Simulation summary

With DFT-PBEsol, we obtain for Pb3SrTa2O9 (space group P-3m1) a volume per atom of 15.5 Å³ per atom. Calculations on manganese(II) bromide (space group P4/nbm) with DFT-r2SCAN yield a volume per atom of 26.1 Å³ per atom. Calculations on W3Mo2 (space group Fmmm) with DFT-PBEsol yield a volume per atom of 15.6 Å³ per atom. As measured, unstrained Mg2As2O7 (C2/m) has a volume of 11.77 Å³/atom (diffraction). Calculations on thortveitite-type magnesium pyroarsenate ([010] axis strained uniaxially by -1%) with PET-OMat-S (machine-learned potential) yield a volume per atom of 12.3 Å³ per atom. With r2SCAN+D3(BJ), we obtain for C2HgN2Se2 (space group P21/c) ([010] axis strained uniaxially by -2%) a volume per atom of 21.1 Å³ per atom. Calculations on Ti2MoGe6 (space group C222) with PET-OMAD-S (machine-learned potential) yield a volume per atom of 15.2 Å³ per atom. With r2SCAN0, we obtain for BaSrAgBi (space group F-43m) (-1% (111) biaxial strain) a volume per atom of 34.5 Å³ per atom. With DFT (LDA), we obtain for SnGe4Si7 (space group Cm) (-3% (010) biaxial strain) a volume per atom of 20.8 Å³ per atom. With PET-OMat-S (machine-learned potential), we obtain for Fe3GaN (space group Cmcm) (+1% (001) biaxial strain) a volume per atom of 10.8 Å³ per atom. Calculations on Mo2STe3 (space group Pm) with r2SCAN+rVV10 yield a volume per atom of 24.4 Å³ per atom. With PET-OMat-S (machine-learned potential), we obtain for TaNiB (space group Cmcm) (at 8 GPa) a volume per atom of 10.8 Å³ per atom. Calculations on Au2ZnSiS2Te2 (space group C2) with DFT-r2SCAN yield a volume per atom of 24.7 Å³ per atom. With DFT-r2SCAN, we obtain for Pb2Sn2MgCdTe6 (space group C2) a volume per atom of 31.6 Å³ per atom. With DFT-PBEsol, we obtain for In4PAsSb2 (space group I-42m) a volume per atom of 30.5 Å³ per atom. With CHGNet 0.3.0 (machine-learned potential), we obtain for KGaGeO4 (space group I-4) ([110] axis strained uniaxially by -3%) a volume per atom of 17.0 Å³ per atom. When ZrN (Fm-3m) is measured, the volume is 11.99 Å³/atom (diffraction). With BEEF-vdW, we obtain for rock-salt zirconium nitride (space group Fm-3m) a volume per atom of 12.2 Å³ per atom. Calculations on Ir4HgGa3 (space group P4/mmm) with DFT-PBEsol yield a volume per atom of 14.5 Å³ per atom. Calculations on MgPd2Zn (space group Fm-3m) with DFT-PBEsol yield a volume per atom of 14.5 Å³ per atom. In experiments on unstrained BaTiO3 (P4mm), the volume is 12.81 Å³/atom (298 K, diffraction). Calculations on tetragonal perovskite barium titanate ([110] axis strained uniaxially by +2.4%) with vdW-DF-C09 yield a volume per atom of 12.9 Å³ per atom. Calculations on Ta3W2Mo3 (space group Imm2) with PET-OMat-S (machine-learned potential) yield a volume per atom of 16.7 Å³ per atom. Calculations on MgCdHg2Se4 (space group P3m1) with DFT (LDA) yield a volume per atom of 27.3 Å³ per atom. Calculations on CdSb2 (space group I4122) with PET-MAD-S 1.6 (machine-learned potential) yield a volume per atom of 32.1 Å³ per atom. Calculations on Ti8SnGeN4O2 (space group Imm2) (-3.6% biaxial strain in the (001) plane) with DFT-PBEsol yield a volume per atom of 10.9 Å³ per atom. Calculations on Nb5CrMn4 (space group P4/mmm) (-4.5% (001) biaxial strain) with DFT-PBEsol yield a volume per atom of 13.2 Å³ per atom. Calculations on LiKPb2Cl6 (space group R3) with SevenNet-l3i5 (machine-learned potential) yield a volume per atom of 30.6 Å³ per atom. Calculations on TlCuSe (space group P63/mmc) with DFT (LDA) yield a volume per atom of 21.9 Å³ per atom. With PET-OMat-S (machine-learned potential), we obtain for NaCuPS4 (space group I-4) a volume per atom of 23.4 Å³ per atom. With rev-vdW-DF2, we obtain for In2Al2STe3 (space group P3m1) (-1% (0001) biaxial strain) a volume per atom of 30.9 Å³ per atom. Calculations on half-Heusler TiPtGe ([110] axis strained uniaxially by +0.75%) with DFT-HSE06 yield a volume per atom of 17.4 Å³ per atom. Calculations on Ni4Cu5Sn3 (space group P3m1) with DFT-HSE06 yield a volume per atom of 13.5 Å³ per atom. With BEEF-vdW, we obtain for TaNbSi3C5 (space group P3m1) a volume per atom of 12.0 Å³ per atom. Calculations on Co2Ni3Pd3 (space group P2/m) ([010] axis strained uniaxially by -1%) with DFT-PBEsol yield a volume per atom of 12.0 Å³ per atom.